Simulation summary

GGA-PBEsol run on TaSi2, film, in (0001) orientation,, thickness ~9 Å, Al replacing the outermost Si atoms finished: average nearest-neighbour interatomic distance = 2.595 Å, z_max − z_min of the atomic positions = 6.930 Å, shortest interatomic distance between a substituted site and the remainder of the film = 2.693 Å
r²SCAN+D4 run on α-Bi finished: calculated energy gap = 0.00 eV; vs observed: smallest direct gap = 0.01 eV (0 K, L-point gap of a semimetal, indirect band overlap)
GGA-PBEsol run on Mo (Im-3m), (001) surface, 11.0 Å film finished: electron work function = 4.01 eV; vs observed: work function = 4.53 eV (bcc, single crystal, (001) face)
DFT-LDA run on ordered Hf0.5Ti0.5Si (Pmc21, orthorhombic) (remark: doubtful: the average over energy may be far from the value at the Fermi level itself, and can even change the other way) finished: density of electronic states g(E) within roughly 0.4 eV on either side of the Fermi level = 0.376 states/eV per atom
GGA-PBE run on GaHg (P213, cubic), (0 0 1) facet, 5.7 Å thick film finished: density of electronic states g(E) within roughly 0.2 eV on either side of the Fermi level = 0.380 states/eV per atom
HSE06@PBE run on W4S5Se3 (P1), neutral S-on-Se antisite (site 3 of 3), 24-atom cell finished: calculated width of the largest electronic gap close to E_F = 1.350 eV, calculated highest occupied to lowest unoccupied eigenvalue gap = 1.350 eV
MACE-MPA-0 (machine-learned potential) run on Sc5N4P (I4/m, tetragonal), (0 0 1) facet, 9.5 Å thick film finished: specific surface energy = 0.92 J m⁻²
PET-OMAD-S+D3(BJ) (machine-learned potential) run on ordered GaTe0.25Se0.75 (P2/m, monoclinic) (remark: without LO-TO splitting) finished: highest phonon wavenumber at q = 0 (without LO–TO splitting) = 301 1/cm
SCAN run on CdI2-type PtSe2, nanosheet, 3-layer slab finished: VBM depth below vacuum = 4.77 eV
GGA-PBEsol run on Cd2ZnS2Se (Imm2) finished: formation enthalpy = -0.65 eV per atom
r²SCAN run on WMoO4 (Cm), sheet, 2 layers finished: calculated energy gap = 1.05 eV
WC run on ZrTe2 (C2/m, monoclinic) finished: density of electronic states g(E) within roughly 0.4 eV on either side of the Fermi level = 0.333 states/eV per atom
MACE-MPA-0+D3(BJ) (machine-learned potential) run on Sc2YInO6 (R3, rhombohedral) finished: Voigt–Reuss–Hill shear modulus = 69.64 GPa, Young's modulus (Voigt–Reuss–Hill average) = 182.4 GPa, maximum phonon frequency at Γ (simulation cell) = 602.6 1/cm, ScInO3–ScYO3 mixing energy (R32 endmembers as reference) = -1.122 meV per atom, Poisson's ratio from the Hill-averaged bulk and shear moduli = 0.310, aggregate compressional wave velocity V_P = 7.067 km s⁻¹
GGA-PBE run on Mg6CrZnO8 (P4/mmm, tetragonal), nitrogen at the oxygen position (next to 4 Mg and 2 Zn), substituted fraction x = 1/16 (remark: doubtful: it includes the strain energy of another functional's geometry) finished: substitutional energy = 2.47 eV
GGA-PBEsol run on OsSe2 (Pa-3, cubic), bismuth at the selenium position, substituted fraction x = 1/16 finished: unit-cell parameter a = 5.995 Å, average of the 4 shortest interatomic distances from the doping site = 2.624 Å, ΔV/V (per-atom volumes) = 2.624 %
PET-MAD-S 1.6+D3(BJ) (machine-learned potential) run on BiSbTe3 (P2/m, monoclinic) (remark: without LO-TO splitting) finished: highest phonon wavenumber at q = 0 (without LO–TO splitting) = 168 1/cm; vs observed: BiSbTe3 (alloy, R-3m): highest zone-centre phonon = 155.5 cm⁻¹ (Raman)
r²SCAN run on ZrTiN2O (Cc), neutral N vacancy (site 1 of 2), 30-atom cell finished: total spin magnetic moment of the cell = 1 μB, max. atomic spin moment m_s = 0.302 μB
GGA-PBEsol run on TiNb2CN2 (P-3m1, trigonal) finished: density of electronic states g(E) within roughly 0.4 eV on either side of the Fermi level = 0.431 states/eV per atom
WC run on Mn3Ge (Pm-3m), (111) surface, 6.2 Å film finished: net spin moment = 1.38 μ_B/atom
GGA-PBE run on IrO2 (P42/mnm, tetragonal), (0 0 1) facet, 7.9 Å thick film finished: density of electronic states g(E) within roughly 0.2 eV on either side of the Fermi level = 0.838 states/eV per atom
revPBE run on Ge3Si5 (Pm), Ga substituting for Si (site 5 of 5), 1 in 20 (remark: doubtful: it includes the strain energy of another functional's geometry) finished: substitutional energy = 0.37 eV
r²SCAN run on BaAgAs (P63/mmc, hexagonal), (11-20) facet, 4.5 Å thick film finished: VBM depth below vacuum = 3.44 eV
DFT-LDA run on ordered Ga0.25Al0.75As (R3m, rhombohedral), (11-20) facet, 4.0 Å thick film finished: average nearest-neighbour interatomic distance = 2.377 Å, slab thickness d between the centres of the outermost atoms = 2.473 Å, minimum atomic pair distance r_min = 2.372 Å
GGA-PBE run on Mg2GeSiO6 (R3, rhombohedral), indium at the silicon position, substituted fraction x = 1/4 finished: substitutional energy = 6.17 eV